Compound	Symmetry	Case	Theory	Result	experiment
RhAsTe	Pmn21	species: As	r²SCAN+rVV10	ΔE for As(s) release 0.83 eV per As atom; first-stage gravimetric arsenic release capacity 18.4 %	-
Fe8Ru3Ir5	Pm-3m	-	DFT-r2SCAN	formation enthalpy -0.12 eV atom⁻¹	-
Sr2Ir5B4	Fmmm	-	DFT-r2SCAN	density ρ 12.34 g cm⁻³; E_hull (compound itself excluded from the hull) 13 meV atom⁻¹; cohesive energy per atom 6.46 eV atom⁻¹; DOS at the Fermi level 0.37 per eV per atom	-
AgMn2O4	Imma	-	r²SCAN+U	net magnetization 1.00 Bohr magnetons per atom	-
U4Re7Si6	Im-3m	-	DFT-PBE	V/N 16.5 Å^3/atom	volume = 16.36 Å³/atom (diffraction)
CaAgP	P-62m	-	mBJ	calculated mBJ band gap indirectness (E_dir − Eg) 0.00 eV	-
RbLiSn2	Fd-3m	-	DFT-r2SCAN	V/N 36.2 Å^3/atom	-
Cs2GeSe4	C2/m	-	DFT-r2SCAN	V/N 37.3 Å^3/atom	-
betaII-lithium manganese silicate	-	-	DFT-r2SCAN	maximum local moment m_max 4.02 Bohr magnetons; saturation magnetization 0.00 T; E(lowest non-FM order) − E(FM) -9 meV per magnetic atom	-
NaCoGeO4	P2/m	-	DFT-r2SCAN	V/N 11.0 Å^3/atom	-
LuN	Fm-3m	-	DFT-HSE06	calculated minimum direct band gap 1.58 eV	smallest direct gap = 1.6 eV (optical interband edge)
sodium manganese trifluoride	Fddd	-	r²SCAN+U	formation enthalpy -2.92 eV atom⁻¹	-
Ba3Nb2Mo2O12	P4/mmm	-	DFT-r2SCAN	V/N 13.7 Å^3/atom	-
MgCoF6	P-31c	-	r²SCAN+U	V/N 10.8 Å^3/atom	-
Ba11Gd4O17	R-3m	-	DFT-r2SCAN	formation enthalpy -3.04 eV atom⁻¹	-
Fe2PoO5	P4/mmm	-	r²SCAN+U	V/N 13.9 Å^3/atom	-